Formula; Symmetry; System; Method; Volume [A^3/atom]; experiment
ordered In0.5Ga0.5; P2_1/m; -; BEEF-vdW; 24.3; -
gamma-Si3N4; Fd-3m; +3% equibiaxial strain in (111); HSE06; 8.6; unstrained Si3N4 (P63/m): volume = 10.39 Å³/atom (200 K, diffraction)
Nb4Ni; Fmmm; -; vdW-DF2; 17.7; -
InGa3Te2S2; P3m1; -; PET-OMat-S+D3(BJ) (machine-learned potential); 26.6; -